Calculated properties

Q: What does r2SCAN+rVV10 give for Sn2HfO4 (P21/c, no. 14)?
A: The mean atomic volume is 15 Å³/atom.

Q: What does HSE06 give for ZrTe3O8 (Ia-3, no. 206)?
A: The mean atomic volume is 16 Å³/atom.
As measured, ZrTe3O8 (Ia-3) has a volume of 15.06 Å³/atom (293 K, diffraction).

Task: estimate the LDA result for Pt2SmGe (Pnma, no. 62).
Answer: mass density 14.22 g cm⁻³ and total DOS at the Fermi energy 0.35 per eV per atom

Task: estimate the r²SCAN result for the (10-14) facet of LaLuB2O6 (R-3, no. 148).
Answer: surface formation energy 0.8 J m⁻²

Task: estimate the r²SCAN result for HfPd5Mg6Br36 (C2, no. 5).
Answer: mean atomic volume 30 Å³/atom

Task: estimate the r²SCAN result for Co3Si (Cmmm, no. 65).
Answer: bulk modulus B_0 218 GPa

Task: estimate the r2SCAN+rVV10 result for Mg2SiSb2Te (I-4m2).
Answer: shear modulus 16 GPa and elastic modulus (E) 44 GPa

Q: What does r²SCAN give for Mn4GaSe8 (F-43m)?
A: The shear modulus is 24 GPa and the elastic modulus (E) is 63 GPa.

Task: estimate the r²SCAN result for AlZr3C (Pm-3m, no. 221).
Answer: mean atomic volume 18 Å³/atom

Q: What does r²SCAN give for the (0001) facet of Ti6Au3N4 (P3m1, no. 156) (remark: on the first side of (0001), next to Au)?
A: The energy barrier for H2O dissociation from the molecularly adsorbed state (r²SCAN) is 1.80 eV, the DFT-r2SCAN reaction barrier for H2O dissociation starting from the free molecule and clean surface is 1.54 eV, the H2O dissociated-state energy with the fragments next to each other (r2SCAN meta-GGA) is 1.23 eV and the r2SCAN saddle-point energy for H2O dissociation is 1.54 eV.

Task: estimate the r²SCAN result for the (201) facet of Mg12KO10F5 (P4/mmm, no. 123).
Answer: surface formation energy 1.1 J m⁻²

Task: estimate the r²SCAN result for TaTi2C3 (P4/nmm, no. 129).
Answer: mass density 8.23 g cm⁻³, energy above the convex hull of competing phases 35 meV/atom, energy of cohesion 7.61 eV/atom and total DOS at the Fermi energy 0.24 per eV per atom

Task: estimate the r²SCAN result for the (011) facet of MoCu3AsSe3 (Pma2, no. 28) (remark: may be polar).
Answer: surface formation energy 0.7 J m⁻²

Task: estimate the r²SCAN result for SnIn2Ti3 (P4/mmm, no. 123).
Answer: formation energy -0.2 eV/atom

Q: What does r²SCAN give for AlCoO3 (R-3, no. 148)?
A: The mass density is 5.22 g cm⁻³, the energy above the convex hull of competing phases is 49 meV/atom and the energy of cohesion is 5.64 eV/atom.

Task: estimate the r²SCAN result for AlMn5V4 (P4/m, no. 83).
Answer: mass density 6.24 g cm⁻³, energy above the convex hull of competing phases 10 meV/atom, energy of cohesion 4.12 eV/atom and total DOS at the Fermi energy 0.40 per eV per atom

Q: What does r²SCAN give for Er5Rh2B8 (Immm)?
A: The mean atomic volume is 13 Å³/atom.

Q: What does r²SCAN give for InCdAu5PdNi (P1, no. 1)?
A: The mean atomic volume is 17 Å³/atom.

Q: What does r2SCAN+rVV10 give for Rb2Ba2Te3 (I213)?
A: The mass density is 4.76 g cm⁻³, the energy above the convex hull of competing phases is 38 meV/atom and the energy of cohesion is 3.63 eV/atom.

Q: What does r2SCAN+U give for V2MnO7 (P21, no. 4)?
A: The highest magnetic moment on any atom is 2.52 μB, the J_s is 0.00 T and the ferromagnetic stabilization energy relative to the lowest competing magnetic order is -4 meV per magnetic atom.

Q: What does r²SCAN give for Al4GaRu4Ge (Pmm2, no. 25)?
A: The shear modulus is 110 GPa and the elastic modulus (E) is 279 GPa.

Task: estimate the DD-RSH-CAM with spin-orbit coupling result for Li3Ag15IBr17 (P31m).
Answer: theoretical E_g^dir − E_g (DD-RSH-CAM) 0.00 eV

Task: estimate the r²SCAN result for Cu31O16 (R-3m, no. 166).
Answer: mean atomic volume 13 Å³/atom

Q: What does HSE06 give for HfSr4O6 (R-3c, no. 167)?
A: The theoretical minimum vertical gap between the valence and conduction bands is 5.37 eV.